formula, symmetry, case, theory, remark, result, lab value
AlCo3Mn2, No. 65, -, r²SCAN, -, net magnetic moment μ 1.35 Bohr magnetons per atom, -
Ag2InGaTe4, I-4, (211) surface, r²SCAN, -, surface energy 0.38 J m⁻², -
LiBeSb, P63mc, -, r²SCAN, -, formation enthalpy -0.33 eV per atom, -
NbSmB4, No. 65, (131) facet, r²SCAN, -, surface energy 2.11 J m⁻², -
Rb3SbO3, No. 198, -, r2SCAN+rVV10, -, density 4.39 g cm⁻³; E_compound − E_competing phases -93 meV per atom; cohesive energy of the solid 3.66 eV per atom, -
RuMn3, No. 225, (100) facet, r²SCAN, -, surface energy 2.01 J m⁻², -
Heusler InCu2Er, -, -, GGA-PBEsol, -, density 9.96 g cm⁻³; E_compound − E_competing phases 30 meV per atom; DOS(EF) 0.34 per eV per atom, -
TlPd2Te3, P-3m1, -, r²SCAN, -, atomic volume 27.4 Å^3/atom, -
CrSI, No. 59, -, r2SCAN+rVV10, -, computed electronic band gap 0.73 eV, -
PdMnO4, No. 14, -, "r2SCAN, with PBEsol+U's ε∞", -, highest Γ-point phonon frequency including LO–TO splitting 741 cm-1; static birefringence 0.56, -
NiMo9Si6, No. 121, -, "r2SCAN, for the best-conducting or the mean polarisation", above a zero of ε1 at 0.28 eV that is too damped to count, lowest plasmon energy ħω_p (highest-conductivity or averaged polarization) 22.74 eV, -
Al4Y3, No. 71, -, r²SCAN, -, density 3.85 g cm⁻³; E_compound − E_competing phases 26 meV per atom; cohesive energy of the solid 4.32 eV per atom; DOS(EF) 0.48 per eV per atom, -
CuGeAsSe, R3m, -, HSE, -, formation enthalpy -0.22 eV per atom, -
Bi2GeTe4, No. 166, -, r2SCAN+rVV10, -, K0 32 GPa, -
GaBa2GeN, No. 11, -, "Meep, on r2SCAN with the gap of HSE06", -, wire-grid polarisation extinction ratio for 248 nm light 27.8 dB; WGP transmission T (λ = 248 nm) 44 %, -
stillwellite-type BaBAsO5, -, -, HSE, -, computed minimum direct band gap 5.82 eV, -
SnCuLi2, No. 216, -, r²SCAN, -, root-mean-square band velocity at EF 10.48 10⁵ m/s; Drude plasma frequency for E ∥ a 6.87 eV; b-axis plasma energy ħω_p 6.87 eV; intraband plasma frequency for c-axis polarisation 6.87 eV, -
rhombohedral antimony telluride, -, -, vdW-DF-cx, -, atomic volume 31.9 Å^3/atom, "volume 31.97 Å³/atom (302 K, diffraction)"
Sn6HgAu12, No. 148, -, r2SCAN+rVV10, -, formation enthalpy -0.06 eV per atom, -
Ca3Al2O6 (tricalcium aluminate), No. 139, -, Boltzmann equation in r2SCAN, -, "Wigner coherence term as a fraction of the total lattice thermal conductivity at 300 K (r2SCAN, Boltzmann transport) 10.89 %; κL,max/κL,min at 300 K (r2SCAN, BTE) 1.81; lowest principal lattice thermal conductivity at 300 K from the phonon Boltzmann equation with r2SCAN force constants 4.68 W/(m·K); average frequency-normalised phonon linewidth at 300 K (Boltzmann transport, r2SCAN) 2.65 %; mean phonon thermal conductivity at 300 K calculated with the r2SCAN functional 7.22 W/(m·K)", -
PbSnO3 (lead metastannate), No. 148, "temperature: 900, carriers: electrons, doping: 19", r2SCAN's bands with HSE06+D3's correction to the gap (with spin-orbit coupling), -, bandgap calculated with spin–orbit coupling (SOC) 4.00 eV, "PbSnO3 (Fd-3m): band gap 2.8 eV (powder, UV-vis diffuse reflectance)"
dehydroxylated pyrophyllite (Al2Si4O11), P-1, -, DD-RSH-CAM, -, computed electronic band gap 9.13 eV, -
Al3Os, No. 136, -, HSE, -, computed electronic band gap 0.85 eV, -
WCrB2, Amm2, -, r²SCAN, -, G-modulus 208 GPa; Young's modulus 504 GPa, -